Within DFT-PBEsol, trigonal VNbCN [P3m1, #156] is found to have an a of 2.884 Å, a c lattice constant of 5.475 Å, a volumetric mass density of 7.151 g/cm^3 and a mean nearest-neighbour distance of 2.126 Å.
Within PBEsol+D3, 2H-SnS2 [P-3m1, #164] (+1.6% biaxial strain in the (0001) plane, other dimensions held) is found to have an electron effective mass m* of 0.37 mₑ.
Within DFT-PBE, trigonal Al3P2As [P3m1, #156] (-0.75% uniaxial strain along [1-100]) is found to have an avg. transverse strain ε_T of 0.184 %.
Within DFT-PBEsol, trigonal Cs2PdC2 [P-3m1, #164] is found to have an electron effective mass m* of 0.45 mₑ.
Within PET-OMat-S (machine-learned potential), rhombohedral YSc2In2N5 [R3m, #160] (+0.8% biaxial strain in the (0001) plane) is found to have an energy difference ΔE with respect to the unstrained lattice of 1.928 meV/atom and an average in-plane normal stress (+ tensile, − compressive) of 2.988 GPa.
Within MACE-MPA-0 (machine-learned potential), Ba2SmCu3O7 [Pmmm] (+1.2% biaxial strain in the (001) plane) is found to have an average in-plane normal stress (+ tensile, − compressive) of 3.034 GPa.
rhombohedral ordered GaP0.25As0.75 [R3m, #160] (+0.5% biaxial strain in the (0001) plane) was studied in DFT-PBE, where its a equals 4.041 Å, its c lattice constant equals 39.32 Å, its volumetric mass density equals 4.789 g/cm^3, its mean nearest-neighbour distance equals 2.453 Å, its minimum distance from Ga to its nearest neighbors equals 2.389 Å and its longest Ga bond length in the first coordination shell equals 2.490 Å.
orthorhombic MnNiF4 [Cmmm, #65] was studied in LDA+U (remark: not the ground state), where its net magnetic moment μ equals 1.17 Bohr magnetons per atom.
In4SiO8 [C2/m] (at 1.5 GPa) was studied in DFT-r2SCAN, where its volume equals 12.7 Å3/atom.
When TiC (Fm-3m) is measured, the bulk modulus is 247 GPa (initial value from lattice parameter compression, shock-based marker pressure scale, high-pressure X-ray diffraction). B1 TiC was studied in DFT-PBE, where its incompressibility equals 252 GPa.
When unstrained SiO2 (P3121) is measured, the volume is 12.58 Å³/atom (diffraction). Within SevenNet-l3i5 (machine-learned potential), orthorhombic SiO2 [Fddd, #70] (+3.6% uniaxial strain along [001]) is found to have a volume of 14.1 Å3/atom.
Within PET-OMat-S (machine-learned potential), cubic Li3Ga [Fm-3m, #225] is found to have a volume of 16.0 Å3/atom.
Within DFT-PBE, trigonal GaAl2AsSb2 [P3m1, #156] (-2.25% biaxial strain in the (0001) plane) (remark: without LO-TO splitting) is found to have a highest optical phonon frequency at Γ of 350 1/cm.
Within DFT-PBE, cubic Fe22InC6 [Fm-3m, #225] is found to have a ΔE_f of 0.10 eV atom⁻¹.
CuCo2Ni [Pmm2] (+3.38% shear strain between [100] and [001]) was studied in DFT-PBEsol, where its net magnetic moment μ equals 1.00 Bohr magnetons per atom.
Within DFT-PBE, tetragonal Cd2Sn2Se3S [I4/mmm, #139] (at 1 GPa) is found to have a DOS near E_F (about ±0.2 eV) of 0.189 states/eV per atom.
orthorhombic Al2ZrO5 [Cmcm, #63] (+1.12% shear strain between [100] and [001]) was studied in MACE-MPA-0 (machine-learned potential), where its energy difference ΔE with respect to the unstrained lattice equals 0.461 meV/atom and its τ equals 1.141 GPa.
trigonal HgZnAsI [P3m1, #156] was studied in PBE+D3(BJ), where its lowest ω_opt(Γ) (< 0 if imaginary) equals 16.78 1/cm.
tetragonal Fe2Co3Cu3 [P4mm, #99] was studied in DFT-PBE, where its ΔE_f equals 0.09 eV atom⁻¹.
Measurements on LiTaO3 (R3c) find a band gap of 4.64 eV (optical absorption edge). ferroelectric LiTaO3 [R3c] was studied in DFT-PBE, where its computed bandgap energy equals 3.77 eV.
monoclinic GaSbTe3 [Cm, #8] (at 1 GPa) was studied in DFT (LDA), where its volume equals 28.1 Å3/atom.
Within EAM (force field), cubic W7Co [Im-3m, #229] is found to have a Hill-averaged shear modulus G_H of 139.4 GPa, an E_Hill of 356.6 GPa, an elastic constant C11 of 437.3 GPa, an elastic constant C12 of 185.4 GPa, an elastic constant C44 of 149.1 GPa and a polycrystalline Poisson's ratio ν (Hill average) of 0.279.
Within DFT-PBE, cubic Cs2PdF6 [Fm-3m, #225] (-2% uniaxial strain along [111]) is found to have a computed min. direct gap of 2.355 eV.
Within MACE-MPA-0 (machine-learned potential), tetragonal PbSi2Ge3 [I-4m2, #119] (remark: without LO-TO splitting) is found to have a highest optical phonon frequency at Γ of 301 1/cm.
monoclinic YGa2AlN4 [Pm, #6] was studied in PET-OMAD-S (machine-learned potential) (remark: without LO-TO splitting), where its highest optical phonon frequency at Γ equals 724 1/cm.
When CdSO4 (Pmn21) is measured, the formation enthalpy is -1.613 eV/atom (298 K). orthorhombic CdSO4 [Cmcm, #63] was studied in DFT-PBEsol, where its ΔE_f equals -1.45 eV atom⁻¹.
Within PET-MAD-S 1.6 (machine-learned potential), hexagonal Cu3PSb [P-6m2, #187] is found to have a volume of 18.7 Å3/atom.
Within DFT-PBEsol, tetragonal Ba2TiTaO6 [P4/mmm, #123] (-3% biaxial strain in the (001) plane, other dimensions held) is found to have a DOS near E_F (about ±0.2 eV) of 0.190 states/eV per atom, an energy difference ΔE with respect to the unstrained lattice of 38.92 meV/atom and an average in-plane normal stress (+ tensile, − compressive) of -16.68 GPa.
Within PBE0@PBE, an atomically thin sheet of ordered W0.5Mo0.5S2 is found to have a computed bandgap energy of 2.97 eV.
Within DFT-PBEsol, monoclinic In2Al2PAs3 [Cm, #8] (-2.4% uniaxial strain along [010], other dimensions held) is found to have a mean nearest-neighbour distance of 2.448 Å, a minimum distance from P to its nearest neighbors of 2.385 Å and a longest P bond length in the first coordination shell of 2.545 Å.
orthorhombic AuAl4 [Ccce, #68] was studied in DFT-PBEsol, where its DOS near E_F (about ±0.2 eV) equals 0.332 states/eV per atom.
Sr2ZrSnO6 [I4/m] was studied in AM05 (remark: doubtful: it includes the strain energy of another functional's geometry), where its ΔE_f equals -2.92 eV atom⁻¹.